| Compound | Space group | System | Theory | Average volume per atom [Å³/atom] | measured |
|---|---|---|---|---|---|
| Cr3Si-type Nb3Al | - | - | DFT-PBEsol | 17.0 | - |
| Co1 Ir1 Mo1 W1 | P4/mmm | m/n superlattice, m = 2, n = 2 | DFT (r2SCAN) | 13.9 | - |
| CdHgTe2 | P4/mmm | 3 + 3 superlattice | PET-OMat-S (machine-learned potential) | 29.3 | - |
| Ag1 In3 Sb2 Se2 | P-4m2 | - | DFT (r2SCAN) | 31.6 | - |
| C1 Ga1 Hf2 | R3m | - | r2SCAN+SOC | 16.2 | - |
| Cd2 S2 Se1 Te1 Zn2 | C2 | m/n superlattice, m = 1, n = 1 | hybrid DFT (HSE06) | 25.5 | - |
| CdO | Fm-3m | - | DFT-PBEsol | 12.9 | volume = 12.95 Å³/atom (diffraction) |
| Ag1 Au1 Hf1 Hg1 Li2 | Pm | m/n superlattice, m = 1, n = 1 | DFT-PBEsol | 17.4 | - |
| Na2SiO3 | Cmc21 | - | DFT-PBEsol | 12.8 | volume = 12.58 Å³/atom (diffraction) |
| Ag1 Cd1 Y2 | Fm-3m | - | DFT (r2SCAN) | 25.0 | - |
| Al1 Au2 | Pnma | - | hybrid DFT (HSE06) | 16.5 | - |
| BaCoRhAsP | C222 | 1 + 1 superlattice | PET-OMat-S (machine-learned potential) | 20.1 | - |
| H1 Nb1 Se2 | R3m | - | SevenNet-0+D3(BJ) (machine-learned potential) | 18.2 | - |
| TlF | Cmcm | - | DFT (LDA) | 20.1 | TlF (Pma2): volume = 21.63 Å³/atom (diffraction) |
| Zr2NbVC2N2 | P2/m | 2 + 2 superlattice | hybrid DFT (HSE06) | 11.0 | - |
| Ti2ZnN MAX phase | - | - | DFT (r2SCAN) | 13.1 | - |